Calculated properties

[optB88-vdW] LaRhP (lanthanum rhodium phosphide) (No. 109): density of states within about 0.2 eV of the Fermi level = 0.550 states/eV per atom
[DFT (PBEsol)] ordered In0.375Ga0.625P0.25As0.75 (No. 160), ε_biax = +1.6% in the (0001) plane: volume = 24.6 Å³ per atom
[DFT-LDA] Ga6Se5S (Cm): formation energy = -0.57 eV per atom
[PET-MAD-S 1.6 (machine-learned potential)] ordered Ba0.25Ca0.75Se (No. 123): lowest optical phonon at the zone centre (negative if imaginary) = 50.01 cm⁻¹
[HSE06 hybrid DFT] TlAsF6 (No. 148), ε_biax = +3% in the (11-20) plane: computed smallest direct gap = 6.454 eV
[HSE06 hybrid DFT] Au2As (Fm-3m): lowest optical phonon at the zone centre (negative if imaginary) = 70.38 cm⁻¹
[SevenNet-l3i5 (machine-learned potential)] BaAgSbSe3 (No. 11) (remark: without LO-TO splitting): highest zone-center phonon frequency = 164 cm⁻¹
[optB88-vdW] NbHfC (niobium hafnium carbide) (No. 156): density of states within about 0.2 eV of the Fermi level = 0.988 states/eV per atom, mean Fermi velocity = 2.783 10⁵ m/s
[DFT (PBEsol)] BaAg2SiS4 (No. 121): bulk modulus = 57 GPa
[rVV10] ZrW3S7Se (No. 156): elastic constant C33 = 56.39 GPa, elastic constant C44 = 17.54 GPa, Poisson's ratio (Hill average) = 0.219
[HSE06 hybrid DFT] B1 MgSe, [111] axis strained uniaxially by -1% (remark: without LO-TO splitting): highest zone-center phonon frequency = 186 cm⁻¹
[r²SCANh] ordered W0.25Mo0.75Se2 (No. 187), [11-20] axis strained uniaxially by -0.75%: computed smallest direct gap = 1.784 eV
[HSE06 hybrid DFT] Na2NiZnO4 (sodium nickel zinc oxide) (No. 10), [100] axis strained uniaxially by -1.2% (remark: doubtful): computed band gap = 1.20 eV
[DD-r²SCANH] Cs2SrH4 (cesium strontium hydride) (No. 139): computed band gap = 5.41 eV
[r²SCAN+SOC] V6CN5 (No. 38): formation energy = -1.03 eV per atom
[AM05] ordered CsPbI1.5ClBr0.5 (No. 38): hole mass (harmonic mean over directions) = 0.206 m_e
[r2SCAN meta-GGA] Ir2InAl (P4/mmm): density of states within about 0.2 eV of the Fermi level = 0.312 states/eV per atom, mean Fermi velocity = 7.614 10⁵ m/s
[r2SCAN meta-GGA] Ag2SnTe3 (silver tin telluride) (No. 36): lowest optical phonon at the zone centre (negative if imaginary) = 20.91 cm⁻¹, mean lattice thermal conductivity at 300 K = 0.905 W/(m K), mean lattice thermal conductivity at 300 K with a single isotope of each element = 0.907 W/(m K)
[DFT (PBEsol)] Ca2Li2SeTeF2 (P4mm) (remark: without LO-TO splitting): highest zone-center phonon frequency = 429 cm⁻¹
[r2SCAN meta-GGA] ZrPd2In (Fm-3m): lattice constant a = 6.586 Å, density = 9.739 g/cm³, mean distance to the nearest neighbour = 2.852 Å [expt.: a = 6.536 Å (polycrystal, powder XRD)]
[GW (G0W0 from HSE06)] Zr3N4 (zirconium nitride) (No. 166), ε_biax = +0.8% in the (0001) plane: computed band gap = 1.77 eV [expt.: unstrained Zr3N4 (phase not stated): band gap = 2.2 eV (approximate value)]
[HSE06 hybrid DFT] BaP4 (barium phosphide) (No. 14): volume = 27.7 Å³ per atom
[HSE06 hybrid DFT] ordered AlP0.25As0.5Sb0.25 (No. 111), in the Ga4PAs2Sb lattice: computed band gap = 1.25 eV
[EAM (force field)] intermetallic ZrAg3 (No. 194): bulk modulus = 108 GPa